First-principles data

[PW91] LuRbSe2 (space group #166), under uniaxial strain of -1.5% in the [0001] direction: theoretical smallest direct gap = 2.622 eV
[r2SCAN] Al2Ga4N3As3 (space group #156), -2% biaxial strain parallel to (0001): strain normal to the (0001) plane = 1.291 %
[PBE+D3(BJ)] Zr2Sn3Se10 (space group C2/m), +3% biaxial strain in the (100) plane, other dimensions held: density of states within about 0.4 eV of the Fermi level = 0.266 states/eV per atom, energy relative to the unstrained cell = 14.71 meV/atom, mean in-plane stress, positive in tension = 2.943 GPa
[PBE] TaPb2LaO6 (space group #25): energy of formation = -2.27 eV per atom
[PBE] CdS (space group P63mc), on the lattice of CdSe: shear modulus (Hill average) = 18.38 GPa, Young's modulus (Hill average) = 45.12 GPa, elastic constant C11 = 53.95 GPa, elastic constant C12 = 17.19 GPa, elastic constant C13 = 12.11 GPa [experiment: unstrained CdS (P63mc): shear modulus 15 GPa, C11 90.7 GPa, C13 51 GPa; unstrained CdS (greenockite, P63mc): C12 54 GPa (single crystal, 298 K); unstrained CdS (hexagonal, P63mc): Young's modulus 42 GPa (polycrystal, 293 K)]
[PBE+D3(BJ)] Ba2PbSnF8 (space group P4mm): energy of formation = -3.11 eV per atom
[PBE] tetragonal barium titanate (space group #99), under uniaxial strain of -4.5% in the [001] direction: mean electron mass = 0.63 electron masses [experiment: BaTiO3 (P4mm): electron mass 6.5 m_e (n-type)]
[HSE06@PBE] ordered Hf0.2Zr0.8O2 (space group #87), -0.75% biaxial strain parallel to (001): theoretical band gap = 5.39 eV
[r2SCAN+D3(BJ)] GeHfO4 (space group P63mc): mean electron mass = 0.69 electron masses
[PET-OMat-S (machine-learned potential)] ordered Zr0.25Ti0.75O2 (space group #21), +3% biaxial strain parallel to (010): volume = 12.7 Å³ per atom
[GFN1-xTB (tight binding)] Pb3Se2Te (space group #164): lowest optical phonon at the zone centre (negative if imaginary) = -48.22 cm⁻¹
[PBE+U] CaB2CrO6 (space group #148): net moment = 0.20 μB per atom
[PBE+D3(BJ)] SnCdS3 (space group #160), +3% uniaxial deformation along [1-100], cell otherwise fixed: mean distance to the nearest neighbour = 2.565 Å, shortest distance from S to its first shell of neighbours = 2.449 Å, longest distance from S to its first shell of neighbours = 3.247 Å
[PBEsol] α-cristobalite silica, under uniaxial strain of -1% in the [110] direction: energy relative to the unstrained cell = 0.199 meV/atom, uniaxial stress, positive in tension = -0.492 GPa
[PBEsol] SnPd2Li (space group #225): volume = 15.3 Å³ per atom [experiment: volume 15.36 Å³/atom (diffraction)]
[PBE] Ni3Al4 (space group C2/m), +0.5% uniaxial strain along [001]: density of states within about 0.2 eV of the Fermi level = 0.504 states/eV per atom, energy relative to the unstrained cell = 0.036 meV/atom, uniaxial stress, positive in tension = 0.227 GPa